DFT results

Cu<sub>4</sub>Mg<sub>2</sub>S<sub>2</sub>SbSi<sub>2</sub>Te<sub>5</sub> (space group P1), well-separated dopants by DFT (r2SCAN) => theoretical max. energy gap near E<sub>F</sub> 1.080 eV, theoretical energy of the lowest unoccupied state relative to the highest occupied state 0.000 eV
copper(II) molybdate-III by r2SCAN0 (remark: not the ground state) => theoretical max. energy gap near E<sub>F</sub> 4.049 eV, theoretical energy of the lowest unoccupied state relative to the highest occupied state 4.049 eV, maximum site-projected spin moment 0.811 Bohr magnetons
GeLi<sub>2</sub>O<sub>5</sub>V (space group P4/nmm), Pb-on-Ge substitution, 1/4 substitution by hybrid DFT (HSE06) (remark: doubtful) => theoretical max. energy gap near E<sub>F</sub> 2.358 eV
HgSSe<sub>4</sub>Zn<sub>4</sub> (space group R3m), As-on-Se substitution (site 1 of 4), 1/12 substitution by r2SCAN+SOC => theoretical max. energy gap near E<sub>F</sub> 0.671 eV, theoretical energy of the lowest unoccupied state relative to the highest occupied state 0.000 eV
triclinic bismuth orthotantalate, As-on-Ta substitution (site 2 of 2), 12.5% As doping by hybrid DFT (HSE06) => theoretical max. energy gap near E<sub>F</sub> 4.286 eV, theoretical energy of the lowest unoccupied state relative to the highest occupied state 4.286 eV; vs experiment: undoped BiTaO4 (P-1): band gap 3.06 eV (powder, UV-vis diffuse reflectance)
O<sub>12</sub>Si<sub>3</sub>WZn<sub>3</sub> (space group R3), Ga-on-Zn substitution, 1/6 substitution by hybrid DFT (HSE06) => theoretical max. energy gap near E<sub>F</sub> 3.281 eV, theoretical energy of the lowest unoccupied state relative to the highest occupied state 1.563 eV, total magnetic moment per cell 1 Bohr magnetons, maximum site-projected spin moment 0.430 Bohr magnetons
ordered SnS<sub>1.6</sub>Se<sub>0.4</sub> (space group P-3m1), As-on-S substitution (site 3 of 4), 1/24 substitution by HSE06+D3(BJ) => theoretical max. energy gap near E<sub>F</sub> 0.653 eV, theoretical energy of the lowest unoccupied state relative to the highest occupied state 0.653 eV, total magnetic moment per cell 1 Bohr magnetons, maximum site-projected spin moment 0.378 Bohr magnetons; vs experiment: undoped SnS1.6Se0.4 (alloy, P-3m1): optical gap 1.9 eV (300 K, piezoreflectance)
ZrSn<sub>2</sub>O<sub>6</sub> (zirconium tin oxide) (space group P-31m), neutral Sn vacancy, supercell size: 27 atoms by DD-PBE0 => theoretical max. energy gap near E<sub>F</sub> 2.591 eV, theoretical energy of the lowest unoccupied state relative to the highest occupied state 0.000 eV, total magnetic moment per cell 4 Bohr magnetons, maximum site-projected spin moment 0.426 Bohr magnetons
Hg2SiS4 (space group I-4), Ga substituting for Hg (site 2 of 2), 1 in 10 by DFT (r2SCAN) => theoretical max. energy gap near E<sub>F</sub> 1.611 eV, theoretical energy of the lowest unoccupied state relative to the highest occupied state 0.000 eV
NaBe<sub>4</sub>As<sub>3</sub> (sodium beryllium arsenide) (space group R-3m) by hybrid DFT (HSE06) => theoretical max. energy gap near E<sub>F</sub> 1.204 eV, theoretical energy of the lowest unoccupied state relative to the highest occupied state 1.204 eV
BaSn<sub>3</sub>S<sub>4</sub> (barium tin sulfide) (space group Pm), In-on-Sn substitution (site 3 of 3), 1/12 substitution by WC => theoretical max. energy gap near E<sub>F</sub> 0.542 eV, theoretical energy of the lowest unoccupied state relative to the highest occupied state 0.000 eV
Cs3KAg2Sb2 (space group Pm) by TASK => theoretical max. energy gap near E<sub>F</sub> 2.095 eV, theoretical energy of the lowest unoccupied state relative to the highest occupied state 2.095 eV
orthorhombic silver aluminum oxide, S-on-O substitution (3-fold site), 1/16 substitution by DD-r2SCANH => theoretical max. energy gap near E<sub>F</sub> 2.984 eV, theoretical energy of the lowest unoccupied state relative to the highest occupied state 2.984 eV; vs experiment: undoped AgAlO2 (orthorhombic β, Pna21): band gap 2.95 eV
beta-Sr2SiO4 (space group P21/c), Ru substituting for Sr (17-fold site), 1 in 8 by DFT (r2SCAN) => theoretical max. energy gap near E<sub>F</sub> 1.046 eV, theoretical energy of the lowest unoccupied state relative to the highest occupied state 1.046 eV
Cs3RbHg2Sn2 (space group Pm), neutral Rb vacancy, 32-atom cell by MS0 => theoretical max. energy gap near E<sub>F</sub> 0.420 eV, theoretical energy of the lowest unoccupied state relative to the highest occupied state 0.000 eV
BPSi<sub>2</sub> (space group I-42d), Zn-on-B substitution, 1/10 substitution by hybrid DFT (HSE06) => theoretical max. energy gap near E<sub>F</sub> 0.642 eV, theoretical energy of the lowest unoccupied state relative to the highest occupied state 0.000 eV